formula; space group; system; experimental value; functional; shear modulus μ [GPa]; tensile modulus [GPa]
ThRu₂B₂; Fddd, #70; -; -; r2SCAN; 59; 161
TiB; Pnma; -; Young's modulus = 371 GPa; PBE; 190; 437
DyCo₂B₂; I4/mmm, #139; -; -; PBE; 109; 261
Pd3Ga; Cmcm; -; -; PBE; 28; 79
NaTl₂AlF₆; Fm3̄m, #225; -; -; r2SCAN; 21.7; 57
EuCr₂Os₄Si₂; I4/mmm, #139; -; -; r2SCAN; 111; 278
Bi₂GeTe₄; R3̄m, #166; -; -; r2SCAN+rVV10; 22; 54
La₂MgNi₂; P4/mbm, #127; -; -; r2SCAN; 21; 56
LiBe₂(BO₃)F₂; P1, #1; -; -; r2SCAN+rVV10; 45; 103
HoPd₂Ge₂; I4/mmm, #139; -; -; PBE; 32.5; 89
C40 VSi₂; -; non-spin-polarized; VSi2 (P6222): shear modulus = 147.9 GPa (single crystal, Hill average of measured single-crystal elastic constants), Young's modulus = 331 GPa; r2SCAN; 163; 379
HfPd; Pm3̄m, #221; -; -; PBE; 26; 75
Zr₂Ir₆B; Fm3̄m, #225; -; -; r2SCAN; 153.8; 392
CsKBiAs; P2₁2₁2₁, #19; -; -; r2SCAN+rVV10; 8; 19
ZrOsSi; Ima2, #46; -; -; r2SCAN; 124.7; 316
Sr2PdO3; Immm; -; -; r2SCAN+rVV10; 66; 165
Cr₇B₁₀; Cmmm, #65; -; -; r2SCAN; 197; 459
LaGa₂; P6/mmm, #191; -; -; r2SCAN; 58; 137
Pt₈In₂As; P4/mmm, #123; -; -; r2SCAN; 67; 183
TlTaOCl₄; C2/m, #12; -; -; r2SCAN+rVV10; 21.7; 53.3
V₈Ir; R3̄, #148; non-spin-polarized; -; r2SCAN; 56.5; 156
Ti₂BS; P3̄m1, #164; -; -; PBE; 71; 182
La3Al4B12; I4/mmm; -; -; PBE; 81; 200
GdFeSi; P4/nmm, #129; -; -; r2SCAN; 51; 128